AgAlTe2 [P-4m2] by HSE06 -> computed smallest direct gap 1.47 eV [measured: AgAlTe2 (I-42d): band gap 2.3 eV]
Hg(CNO)2 [R-3m] by r2SCAN+rVV10 -> enthalpy of formation 0.40 eV/atom
Br2Hg3 [C2/m] by r2SCAN+rVV10 -> magnetic moment 0.00 μB per atom
Be2F8LiNa3 [C2/c] by r2SCAN, of the electrons alone, at long wavelengths -> refraction index 1.359, birefringence δ 0.001